First-principles data

harmonic phonons (r2SCAN+U, with PBEsol+U's Born charges) run on monoclinic Li6NiCo2O6F3 (C2/m) finished: lowest optical phonon frequency at Γ from r2SCAN+U (negative if imaginary) = 140 1/cm, max. phonon frequency at q = 0 (r2SCAN+U, without NAC) = 660 1/cm, r2SCAN+U frequency of the lowest cell-doubling zone-boundary phonon (imaginary modes listed as negative) = 19 1/cm, frequency of the most unstable phonon mode from r²SCAN+U (negative, or 0 if all modes are stable) = 0 1/cm, maximum phonon frequency (r2SCAN+U) = 690 1/cm, r²SCAN+U mean phonon frequency ⟨ω⟩ = 386 1/cm
harmonic phonons (r2SCAN+U, with PBEsol+U's Born charges) run on Li6CuCo2O6F3 (P-31m) finished: lowest optical phonon frequency at Γ from r2SCAN+U (negative if imaginary) = 144 1/cm, max. phonon frequency at q = 0 (r2SCAN+U, without NAC) = 654 1/cm, r2SCAN+U frequency of the lowest cell-doubling zone-boundary phonon (imaginary modes listed as negative) = 66 1/cm, frequency of the most unstable phonon mode from r²SCAN+U (negative, or 0 if all modes are stable) = 0 1/cm, maximum phonon frequency (r2SCAN+U) = 674 1/cm, r²SCAN+U mean phonon frequency ⟨ω⟩ = 384 1/cm
harmonic phonons (r2SCAN+U, with PBEsol+U's Born charges) run on monoclinic Li2CuCoO4 (P2/m) finished: lowest optical phonon frequency at Γ from r2SCAN+U (negative if imaginary) = 222 1/cm, max. phonon frequency at q = 0 (r2SCAN+U, without NAC) = 586 1/cm, r2SCAN+U frequency of the lowest cell-doubling zone-boundary phonon (imaginary modes listed as negative) = 84 1/cm, frequency of the most unstable phonon mode from r²SCAN+U (negative, or 0 if all modes are stable) = 0 1/cm, maximum phonon frequency (r2SCAN+U) = 635 1/cm, r²SCAN+U mean phonon frequency ⟨ω⟩ = 396 1/cm
harmonic phonons (r2SCAN+U, with PBEsol+U's Born charges) run on trigonal Li3MoF6 (P-3c1) finished: lowest optical phonon frequency at Γ from r2SCAN+U (negative if imaginary) = 73 1/cm, max. phonon frequency at q = 0 (r2SCAN+U, without NAC) = 594 1/cm, r2SCAN+U frequency of the lowest cell-doubling zone-boundary phonon (imaginary modes listed as negative) = 43 1/cm, frequency of the most unstable phonon mode from r²SCAN+U (negative, or 0 if all modes are stable) = 0 1/cm, maximum phonon frequency (r2SCAN+U) = 619 1/cm, r²SCAN+U mean phonon frequency ⟨ω⟩ = 308 1/cm
harmonic phonons (r2SCAN+U, with PBE+U's Born charges) run on CuCrF6 (R-3) finished: lowest optical phonon frequency at Γ from r2SCAN+U (negative if imaginary) = 170 1/cm, max. phonon frequency at q = 0 (r2SCAN+U, without NAC) = 534 1/cm, r2SCAN+U frequency of the lowest cell-doubling zone-boundary phonon (imaginary modes listed as negative) = 99 1/cm, frequency of the most unstable phonon mode from r²SCAN+U (negative, or 0 if all modes are stable) = 0 1/cm, maximum phonon frequency (r2SCAN+U) = 555 1/cm, r²SCAN+U mean phonon frequency ⟨ω⟩ = 315 1/cm
harmonic phonons (r2SCAN+U, with PBEsol+U's Born charges) run on Na1.5Li1.5CrF6 garnet finished: lowest optical phonon frequency at Γ from r2SCAN+U (negative if imaginary) = 70 1/cm, max. phonon frequency at q = 0 (r2SCAN+U, without NAC) = 629 1/cm, r2SCAN+U frequency of the lowest cell-doubling zone-boundary phonon (imaginary modes listed as negative) = 69 1/cm, frequency of the most unstable phonon mode from r²SCAN+U (negative, or 0 if all modes are stable) = 0 1/cm, maximum phonon frequency (r2SCAN+U) = 650 1/cm, r²SCAN+U mean phonon frequency ⟨ω⟩ = 307 1/cm
harmonic phonons (r2SCAN+U, with PBEsol+U's Born charges) run on Li6AlCrO4F4 (P2/m) finished: lowest optical phonon frequency at Γ from r2SCAN+U (negative if imaginary) = 115 1/cm, max. phonon frequency at q = 0 (r2SCAN+U, without NAC) = 733 1/cm, r2SCAN+U frequency of the lowest cell-doubling zone-boundary phonon (imaginary modes listed as negative) = 60 1/cm, frequency of the most unstable phonon mode from r²SCAN+U (negative, or 0 if all modes are stable) = 0 1/cm, maximum phonon frequency (r2SCAN+U) = 762 1/cm, r²SCAN+U mean phonon frequency ⟨ω⟩ = 380 1/cm
harmonic phonons (r2SCAN+U, with PBE+U's Born charges) run on cubic Na2LiCrF6 (Fm-3m) finished: lowest optical phonon frequency at Γ from r2SCAN+U (negative if imaginary) = -128 1/cm, max. phonon frequency at q = 0 (r2SCAN+U, without NAC) = 603 1/cm, r2SCAN+U frequency of the lowest cell-doubling zone-boundary phonon (imaginary modes listed as negative) = -127 1/cm, frequency of the most unstable phonon mode from r²SCAN+U (negative, or 0 if all modes are stable) = -128 1/cm, maximum phonon frequency (r2SCAN+U) = 663 1/cm
harmonic phonons (r2SCAN+U, with PBEsol+U's Born charges) run on eskolaite (Cr2O3) finished: lowest optical phonon frequency at Γ from r2SCAN+U (negative if imaginary) = 259 1/cm, max. phonon frequency at q = 0 (r2SCAN+U, without NAC) = 678 1/cm, r2SCAN+U frequency of the lowest cell-doubling zone-boundary phonon (imaginary modes listed as negative) = 154 1/cm, frequency of the most unstable phonon mode from r²SCAN+U (negative, or 0 if all modes are stable) = 0 1/cm, maximum phonon frequency (r2SCAN+U) = 704 1/cm, r²SCAN+U mean phonon frequency ⟨ω⟩ = 427 1/cm
r2SCAN+U, harmonic run on tetragonal Co3MnO4 (I4/mmm) finished: lowest optical phonon frequency at Γ from r2SCAN+U (negative if imaginary) = 149 1/cm, max. phonon frequency at q = 0 (r2SCAN+U, without NAC) = 456 1/cm, r2SCAN+U frequency of the lowest cell-doubling zone-boundary phonon (imaginary modes listed as negative) = 113 1/cm, frequency of the most unstable phonon mode from r²SCAN+U (negative, or 0 if all modes are stable) = 0 1/cm, maximum phonon frequency (r2SCAN+U) = 543 1/cm, r²SCAN+U mean phonon frequency ⟨ω⟩ = 286 1/cm
harmonic phonons (r2SCAN+U, with PBEsol+U's Born charges) run on wolframite-type NiMoO4 (P2/c) finished: lowest optical phonon frequency at Γ from r2SCAN+U (negative if imaginary) = 109 1/cm, max. phonon frequency at q = 0 (r2SCAN+U, without NAC) = 865 1/cm, r2SCAN+U frequency of the lowest cell-doubling zone-boundary phonon (imaginary modes listed as negative) = -7 1/cm, maximum phonon frequency (r2SCAN+U) = 888 1/cm [expt.: highest zone-centre phonon 852 cm⁻¹ (polycrystal, 295 K, Raman spectroscopy)]
harmonic phonons (r2SCAN+U, with PBEsol+U's Born charges) run on monoclinic Li2VO3 (C2/m) finished: lowest optical phonon frequency at Γ from r2SCAN+U (negative if imaginary) = 170 1/cm, max. phonon frequency at q = 0 (r2SCAN+U, without NAC) = 666 1/cm, r2SCAN+U frequency of the lowest cell-doubling zone-boundary phonon (imaginary modes listed as negative) = 96 1/cm, frequency of the most unstable phonon mode from r²SCAN+U (negative, or 0 if all modes are stable) = 0 1/cm, maximum phonon frequency (r2SCAN+U) = 789 1/cm, r²SCAN+U mean phonon frequency ⟨ω⟩ = 393 1/cm